Computed values

Compound; Space group; Functional; Result; measured
intermetallic GdMgPt; P6̄2m, #189; r2SCAN; magnetic moment per atom 2.52 μB/atom; saturation moment per atom = 2.407 μB (saturation magnetization)
VMoB3; Cmcm; r2SCAN; "L* 81; color coordinate a* 0.00; color parameter b* 0.00; C*ab 0.00"; -